crystal & symmetry & system & theory & remark & result & measured \\
\hline
rhombohedral CsO3Cl & No. 160 & - & DFT-r2SCAN & - & lowest optical phonon frequency at Γ (imaginary shown as negative) 82.72 cm-1 & - \\
tetragonal Ga2BeSiN4 & No. 121 & - & DFT-PBEsol & - & ΔE_f -0.94 eV/atom & - \\
TaNb2Au6Al3 & Cmmm & - & DFT-PBEsol & without LO-TO splitting & highest Γ-point phonon frequency 274 cm-1 & - \\
tetragonal Ca2RbCsP2 & No. 99 & - & DFT (LDA) & - & ΔE_f -0.94 eV/atom & - \\
monoclinic Ta3W2 & No. 12 & in the Nb2Ta3 lattice & OFR2 & - & density of electronic states g(E) within roughly 0.2 eV on either side of the Fermi level 0.914 states/eV per atom & - \\
rhombohedral ordered VSe0.25S1.75 & No. 160 & - & HSE06+D3(BJ) & - & cell volume per atom 17.4 Å3/atom & - \\
monoclinic PNO2F6 & No. 12 & at p = 1 GPa & DFT (LDA) & - & calculated smallest direct gap 3.962 eV & - \\
orthorhombic Hg3Cd2S3Se2 & No. 44 & under biaxial strain of +2.4% in the (001) plane & DFT-r2SCAN & - & strain energy per atom 3.776 meV per atom; average in-plane stress (σ_xx + σ_yy)/2 (tensile > 0) 0.917 GPa & - \\
AgAlO2 & Pna21 & - & DFT-HSE06 & - & ΔE_f -1.98 eV/atom & - \\
Co2AgAl3 & P4/mmm & - & PBEsol+DMFT & - & largest persistent d-electron local moment in the paramagnet 0.207 μB; max. instantaneous d moment 1.317 μB; quasiparticle mass enhancement 1/Z 1.370 & - \\
triclinic ordered InSe2.5S0.5 & No. 1 & ε_[001] = +2%, uniaxial & PET-OMAD-S+D3(BJ) (machine-learned potential) & without LO-TO splitting & highest Γ-point phonon frequency 298 cm-1 & - \\
orthorhombic ordered Sr0.75Ca0.25Se & No. 65 & - & DFT-PBEsol & - & ε_∞ (isotropic average) 5.512; isotropically averaged refractive index n(λ → ∞) 2.348 & - \\
cubic trivanadium silicide & - & - & DFT (LDA) & - & cell volume per atom 12.3 Å3/atom & volume 13.30 Å³/atom (diffraction) \\
triclinic nickel trialuminide (NiAl3) & No. 2 & - & PET-OMat-S (machine-learned potential) & - & cell volume per atom 14.1 Å3/atom & - \\
monoclinic ZnLi2SiSe2S2 & No. 5 & - & optPBE-vdW & - & hole effective mass (harmonic mean over directions) 0.988 m_0 & - \\
tetragonal ZrLu2P3 & No. 139 & - & DFT-r2SCAN & - & crystal density 7.406 g/cm³; mean nearest-neighbor separation 2.691 Å; average nearest-neighbor distance around Lu (CN = 6) 2.720 Å & - \\
monoclinic Zn2HgCdS4 & No. 8 & at p = 4 GPa & SevenNet-0 (machine-learned potential) & without LO-TO splitting & highest Γ-point phonon frequency 306 cm-1 & - \\
ZrIrCoAl & F-43m & - & DFT-HSE06 & - & lowest optical phonon frequency at Γ (imaginary shown as negative) 166.4 cm-1 & - \\
cubic GaIrBe4 & No. 216 & - & DFT (LDA) & - & hole effective mass (harmonic mean over directions) 0.234 m_0 & - \\
tetragonal germanium phosphide & - & - & r2SCAN+rVV10 & - & density of electronic states g(E) within roughly 0.2 eV on either side of the Fermi level 0.192 states/eV per atom; average Fermi velocity 15.60 10⁵ m/s; direction-averaged Drude plasma frequency 8.262 eV; basal-plane Drude plasma energy ħω_p 9.873 eV; Drude ħω_p (c-axis component) 3.139 eV; ρ × λ (directional average) 11.29 10⁻¹⁶ Ω m² & - \\
cubic Lu2BaSe4 & No. 227 & - & DFT-PBEsol & - & lowest optical phonon frequency at Γ (imaginary shown as negative) 39.96 cm-1; ε_∞ (isotropic average) 6.028; isotropically averaged refractive index n(λ → ∞) 2.455; n_e − n_o 0.000 & - \\
tetragonal Cu2Sr2SSeF2 & No. 99 & - & SevenNet-l3i5 (machine-learned potential) & - & C44 27.94 GPa; ν (Hill average) 0.309; longitudinal sound speed in the polycrystalline material 4.277 km s⁻¹; shear sound speed (polycrystalline) 2.249 km s⁻¹; Debye temperature from elastic wave velocities 286.2 K & - \\
orthorhombic Ag3Cu2 & No. 71 & - & DFT (LDA) & - & cell volume per atom 14.1 Å3/atom & - \\
orthorhombic In2Rh4NbTa3 & No. 38 & (010) in-plane biaxial strain of +1.6%, no out-of-plane cell relaxation & DFT-HSE06 & - & calculated band gap 0.00 eV & - \\
tetragonal Al3Ru2Cd & No. 123 & - & DFT-PBEsol & - & C33 145.0 GPa; C44 77.25 GPa; ν (Hill average) 0.258; longitudinal sound speed in the polycrystalline material 5.667 km s⁻¹; shear sound speed (polycrystalline) 3.237 km s⁻¹; Debye temperature from elastic wave velocities 436.4 K & - \\
trigonal Sn3TiS3Se5 & No. 156 & - & rVV10 & - & cell volume per atom 24.8 Å3/atom & - \\
1T-hafnium diselenide & No. 164 & ε_[11-20] = -1%, uniaxial & rev-vdW-DF2 & - & strain energy per atom 0.918 meV per atom; uniaxial normal stress (compression negative) -1.146 GPa & - \\
triclinic GaPSSe3 & No. 1 & in the AlPSSe3 lattice & r2SCAN-L & - & calculated band gap 1.71 eV & - \\
orthorhombic Ir2Sc3YMg4 & No. 38 & under biaxial strain of -1.5% in the (010) plane & DFT-r2SCAN & - & strain along the (010) plane normal 1.684 % & - \\
orthorhombic Nb2Hf & No. 65 & in the TaNb2 lattice & LDA (VWN) & - & density of electronic states g(E) within roughly 0.2 eV on either side of the Fermi level 1.412 states/eV per atom & - \\
trigonal NaGeP & No. 156 & - & PET-OMat-S+D3(BJ) (machine-learned potential) & - & cell volume per atom 21.1 Å3/atom & - \\
monoclinic HfSc2MgN4 & No. 10 & - & r2SCAN-L & doubtful: it includes the strain energy of another functional's geometry & ΔE_f -1.87 eV/atom & - \\